{"formula": "Ac4AsS3", "sg": "C2/m", "xc": "DFT-r2SCAN", "volume [Å³ per atom]": 29.6}
{"formula": "tetragonal CuNiDySi2", "sg": "P4/nmm", "xc": "DFT-r2SCAN", "volume [Å³ per atom]": 15.0}
{"formula": "tetragonal Hg2Ag3AsI4", "sg": "I-4m2", "xc": "DFT-r2SCAN", "volume [Å³ per atom]": 35.1}
{"formula": "Sb2Te3", "sg": "Pnma", "xc": "r2SCAN+rVV10", "volume [Å³ per atom]": 33.4, "measured": "Sb2Te3 (R-3m): volume 31.97 Å³/atom (302 K, diffraction)"}
{"formula": "cubic Dy2Pb2O7", "sg": "Fd-3m", "xc": "DFT-r2SCAN", "volume [Å³ per atom]": 13.7}
{"formula": "CaAl2SiS6", "sg": "Cccm", "xc": "DFT-r2SCAN", "volume [Å³ per atom]": 23.1}
{"formula": "Sn2SiS4", "sg": "P21/c", "xc": "r2SCAN+rVV10", "volume [Å³ per atom]": 25.1}
{"formula": "monoclinic VSrCs2O4", "sg": "P21/m", "xc": "r2SCAN+U", "volume [Å³ per atom]": 21.3}
{"formula": "tetragonal Ga2AgAsS2", "sg": "P-4m2", "xc": "DFT-r2SCAN", "volume [Å³ per atom]": 22.0}
{"formula": "triclinic VGaO4", "sg": "P-1", "xc": "DFT-r2SCAN", "volume [Å³ per atom]": 12.5}
{"formula": "orthorhombic ScYSi2O4N2", "sg": "Pbca", "xc": "DFT-r2SCAN", "volume [Å³ per atom]": 11.3}
{"formula": "InGa3BiSb3", "sg": "R3m", "xc": "DFT-r2SCAN", "volume [Å³ per atom]": 31.2}